BaF2 (P4/nmm), -0.5% uniaxial strain along [110]; HSE06; cell volume per atom: 18.4 A^3/atom; vs measured: unstrained BaF2 (Fm-3m): volume 19.86 Å³/atom (diffraction)
V2WO8 (P1), Cm order with 50% unlike pairs; r2SCAN; calculated bandgap: 0.87 eV
ordered In₀.₅Al₀.₂₅Ga₀.₂₅S (C2), C2 chemical order, 33% hetero-pairs; r2SCAN; density ρ: 3.808 g/cc; mean nearest-neighbor separation: 2.437 Å; lattice parameter a: 19.38 Å; b: 8.273 Å; c-axis lattice parameter: 8.090 Å; conventional unit cell angle β: 113.5 degrees
Al₄Ga₂As₃N₃ (P3m1); PET-OMat-S (machine-learned potential) (remark: without LO-TO splitting); highest Γ-point phonon frequency: 681 cm⁻¹
HfTa3C3Si (R3m); r2SCAN; D(E) averaged from about 0.2 eV below to about 0.2 eV above EF: 0.460 states/eV per atom
La2MnAlO6 (R-3); r2SCAN+rVV10; calculated bandgap: 0.00 eV
InCd₂AgSe₄ (Cm); SOGGA; heat of formation: -0.41 eV/atom
AlYSc₂N₄ (Cmm2); r2SCAN; cell volume per atom: 11.8 A^3/atom